At the AM05 level, NbMoCN (space group No. 156) (-1.2% biaxial strain in the (0001) plane) shows a volume of 10.3 A^3/atom. According to DFT-PBE, Ba2ZrTiO6 (space group No. 38) has a volume of 14.6 A^3/atom. At the GFN1-xTB (tight binding) level, SnGe6Pb (space group Pm) shows a volume of 27.2 A^3/atom. At the PET-OMat-S (machine-learned potential) level, beta′-TiNi2Al shows a volume of 12.7 A^3/atom. According to DFT-PBEsol, NaLaZr2O6 (space group No. 25) has a volume of 13.9 A^3/atom. At the DFT-PBEsol level, MgAg2In (space group No. 225) shows a volume of 18.3 A^3/atom. At the DFT-PBEsol level, CdHgSeTe (space group No. 160) shows a volume of 31.5 A^3/atom. At the Tersoff (force field) level, wurtzite SiGe (space group No. 186) shows a volume of 21.3 A^3/atom. According to MACE-MPA-0 (machine-learned potential), Ta2Cr3CN4 (space group No. 156) has a volume of 9.6 A^3/atom. At the DFT-r2SCAN level, Ca3Ga (space group No. 225) shows a volume of 30.3 A^3/atom. According to DFT-PBE, GaAlN2 (space group Cm) (+2.4% biaxial strain in the (001) plane) has a volume of 11.5 A^3/atom. At the PET-OMat-S (machine-learned potential) level, V3W4N7 (space group No. 156) (+0.8% uniaxial strain along [0001]) shows a volume of 9.7 A^3/atom. At the DFT-PBEsol level, Mo shows a volume of 15.3 A^3/atom. Experimentally, it has a volume of 15.57 Å³/atom (diffraction). At the DFT-PBE level, Ni4AuCuSn2 (space group No. 166) (+3% biaxial strain in the (0001) plane) shows a volume of 15.0 A^3/atom. According to DFT-PBEsol, Co3InSnS2 (space group R-3m) has a volume of 15.0 A^3/atom. According to DFT-PBEsol, NiCu3 (space group No. 12) has a volume of 11.0 A^3/atom. According to DFT-PBEsol, TiVGe2Si2 (space group No. 5) has a volume of 14.0 A^3/atom. According to DFT-PBE, AlBNP (space group No. 6) has a volume of 11.8 A^3/atom. At the DFT-r2SCAN level, MgPbHfTiO6 (space group No. 38) (at 6 GPa) shows a volume of 13.0 A^3/atom. According to non-SCC DFTB (tight binding), SiO2 (space group No. 63) has a volume of 16.9 A^3/atom. When SiO2 (P3121) is measured, the volume is 12.58 Å³/atom (diffraction). According to WC, RbAgO (space group I4/mmm) has a volume of 23.9 A^3/atom. In the lab, it shows a volume of 23.74 Å³/atom (diffraction). At the DFT-PBEsol level, PbTi2SnO6 (space group No. 123) (at 6 GPa) shows a volume of 11.6 A^3/atom. According to DFT-PBEsol, RuNiSi2 (space group No. 123) (at 6 GPa) has a volume of 11.4 A^3/atom. At the DFT (LDA) level, Ta3Mo5 (space group No. 47) shows a volume of 15.8 A^3/atom.